Formula & Symmetry & System & Functional & Remark & Result & observed \\
\hline
InAlO$_{3}$ & No. 12 & - & PBE0@PBE & - & computed widest gap near the Fermi level 5.003 eV; computed gap between filled and empty levels 5.003 eV & - \\
sodalite-type magnesium monoxide & - & neutral vacant O site, 24-site supercell & PBEsol+D3(BJ) & - & computed widest gap near the Fermi level 2.055 eV; computed gap between filled and empty levels 2.055 eV & undoped MgO (rock-salt, Fm-3m): band gap = 7.8 eV (approximate) \\
Mg3Zn2HgO6 & C2 & F substituting for O (site 2 of 3), 1 in 18 & r2SCAN & - & computed widest gap near the Fermi level 1.281 eV; computed gap between filled and empty levels 0.000 eV & - \\
SnGeSTe & R3m & In substituting for Sn, 1 in 7 & PW91 & - & computed widest gap near the Fermi level 0.382 eV; computed gap between filled and empty levels 0.000 eV & - \\
Hf$_{2}$GeSiO$_{8}$ & No. 5 & Nb incorporated on the Hf sublattice (site 2 of 2), 1 of 4 replaced & PBE & doubtful: it relaxed to a cell whose proportions differ from the given one's by over 8% & computed widest gap near the Fermi level 2.582 eV; computed gap between filled and empty levels 1.027 eV & - \\
ordered AlP$_{0.75}$As$_{0.25}$ & No. 121 & neutral O interstitial, (001)-oriented, in-plane biaxial strain of -0.5%, supercell size 40 atoms & HSE06@PBE & - & computed widest gap near the Fermi level 2.333 eV; computed gap between filled and empty levels 2.333 eV & - \\
3C-carborundum & - & - & r2SCAN & - & computed widest gap near the Fermi level 1.733 eV; computed gap between filled and empty levels 1.733 eV & band gap = 2.39 eV (3C, 298 K) \\
MgZn2O3 & P3m1 & neutral Zn vacancy (site 2 of 4), 36-atom cell & r2SCAN & doubtful: the moment doesn't fit the electron count, so bands are partly filled on this k-mesh & computed widest gap near the Fermi level 1.579 eV; computed gap between filled and empty levels 0.000 eV & MgZn2O3 (alloy, P63mc): band gap = 3.99 eV (film, optical transmission) \\
RbThCuS$_{3}$ & No. 63 & neutral vacant Cu site, 36-site supercell & PBEsol & - & computed widest gap near the Fermi level 2.104 eV; computed gap between filled and empty levels 0.000 eV & - \\
ZrTiSn$_{2}$S$_{8}$ & No. 12 & - & HSE06 & - & computed widest gap near the Fermi level 0.956 eV; computed gap between filled and empty levels 0.956 eV & - \\
AgAuO & No. 67 & Mg incorporated on the Au sublattice, 1 of 8 replaced & PBEsol & - & computed widest gap near the Fermi level 0.628 eV; computed gap between filled and empty levels 0.000 eV & - \\
MgZnSi$_{2}$O$_{6}$ & No. 146 & - & PBEsol & - & computed widest gap near the Fermi level 4.579 eV; computed gap between filled and empty levels 4.579 eV & - \\
alpha-trisilicon tetranitride & No. 159 & Ge incorporated on the N sublattice (site 4 of 4), 1 of 16 replaced & HSE06@PBE & - & computed widest gap near the Fermi level 2.450 eV; computed gap between filled and empty levels 1.425 eV; net spin moment of the cell 1 μB; largest spin moment on one atom 0.184 μB & undoped Si3N4 (P31c): optical gap = 5.6 eV (powder, diffuse reflectance edge) \\
ordered Si$_{0.875}$Ge$_{0.125}$ & No. 8 & - & WC & - & computed widest gap near the Fermi level 0.292 eV; computed gap between filled and empty levels 0.292 eV & - \\
LaIn2N3 & P-3m1 & neutral La vacancy, 24-atom cell & r²SCAN+D4 & - & computed widest gap near the Fermi level 0.544 eV; computed gap between filled and empty levels 0.000 eV & - \\
rutile (titanium(IV) oxide) & - & -1% biaxial strain in the (001) plane & HSE06 & - & computed widest gap near the Fermi level 3.414 eV; computed gap between filled and empty levels 3.414 eV & unstrained TiO2 (rutile, P42/mnm): band gap = 3.0 eV (bulk) \\